Simulation summary

Crystal, Symmetry, Theory, Remark, Calculated band gap [eV], experimental value
Mn2Ti3Nb(PO4)6, R3, HSE06, -, 1.35, -
YSc3Rh, Pmmn, r²SCAN, -, 0.00, -
NbBe3, R-3m, r²SCAN, -, 0.00, -
Na4BaSb2, R-3m, r2SCAN+rVV10, -, 1.37, -
CaIrO3-type NaNiF3, -, r2SCAN+U, -, 5.15, -
Rb5US5, C2/m, HSE06, -, 2.51, -
(C4H4N2)(C6H2O2F4), P-1, HSE06, -, 2.86, -
SrPbSn2Br8, P2/m, HSE06, -, 2.88, -
CsK2GaBr4, Cmcm, HSE06, -, 3.69, -
Cs3Ho2YS6, C2/m, r2SCAN+rVV10, 4f levels left out, 2.42, -
NiTiVS4, Imma, HSE06, -, 0.00, -
C8H24Cl2S2Sb2Sn, P2_1/c, r2SCAN+rVV10, -, 3.50, -
MgPd5Se, P4/mmm, r²SCAN, -, 0.00, -
Li4Sn3O8, R-3m, r²SCAN, -, 3.38, -
Y3Pd5, P-62m, r²SCAN, -, 0.00, -
C8H5FO4, P2_1/m, HSE06, -, 4.10, -
RbUSe2F, P2_1/m, HSE06, -, 2.47, -
AuAs3Te4, I4/mmm, HSE06, -, 0.00, -
CaCo(PO4)2, C2/m, HSE06, -, 0.00, -
Sc2MoMn3, C2/m, r²SCAN, -, 0.00, -
ν-DyBO3, P-1, HSE06, 4f levels left out, 7.27, -
ordered W0.5Mo0.5Se2, P-3m1, GW (G₀W₀@r2SCAN), -, 1.32, "W0.5Mo0.5Se2 (monolayer, P63/mmc): optical gap = 1.57 eV (monolayer, 300 K, photoluminescence)"
C16H16N2O5Zn, P-1, HSE06, -, 4.70, -
RbEuP4O12, P2_1/c, HSE06, -, 3.72, -
PbSn2Cl6, P2_1/c, r2SCAN+rVV10, -, 2.92, -
Li2BeH4, P21/c, HSE06, -, 5.66, -
Cs2PO3F, Pnma, HSE06, -, 6.28, -
NiFe3Cr2(PO4)6, P1, HSE06, -, 1.53, -
TmSCl, Pmmn, HSE06, 4f levels left out, 3.90, -
Ni2FePaO6, R3, HSE06, -, 3.40, -
Y4IrInGe4, C2/m, r²SCAN, -, 0.00, -
tetragonal beta-Bi2O3, -, GW (G₀W₀@r2SCAN), -, 2.93, "band gap = 2.58 eV (β, tetragonal)"